Calculations on KLaZr2O6 (P4/mmm) with DFT (r2SCAN) yield a bulk modulus B of 169 GPa.
With SevenNet-l3i5 (machine-learned potential), we obtain for orthorhombic CuPdCoFe (Pmmm) (remark: doubtful: it relaxed to a cell whose proportions differ from the given one's by over 8%) a formation energy of 0.00 eV/atom.
Calculations on monoclinic SnIn2Cd3O8 (Cm) with DFT (LDA) (remark: doubtful: the gap is so narrow that the bands may be crossed or inverted) yield a computed smallest direct gap of 0.140 eV.
Calculations on rhombohedral BiAuSSe (R3m) with DFT-PBE yield a mean atomic volume of 23.4 Å^3/atom.
With PBE+D3, we obtain for rock-salt RbCl a bulk modulus B of 13 GPa. As measured, it has a bulk modulus of 15.58 GPa (298 K, isothermal).
Calculations on orthorhombic TaVO4 (Cmmm) (+0.5% isotropic strain within the (100) plane) with DFT-PBE yield a DOS within ~0.2 eV of EF of 0.532 states/eV per atom, a DOS spin polarization near EF of 96.18 %, a largest atomic spin magnetic moment of 1.770 Bohr magnetons, an E(ε) − E(0) of 0.774 meV atom⁻¹ and an average in-plane stress (tensile positive) of 2.259 GPa.
Calculations on α-rhombohedral B (uniaxial strain ε = +0.75% along [1-100]) with DFT (r2SCAN) yield a mean atomic volume of 7.3 Å^3/atom. In the lab, unstrained B (R-3m) shows a volume of 7.32 Å³/atom (diffraction).
Calculations on Si4Ge3Sn (Cm) (+0.8% uniaxial strain along [010]) with DFT (r2SCAN) yield a computed VBM–CBM gap of 0.42 eV.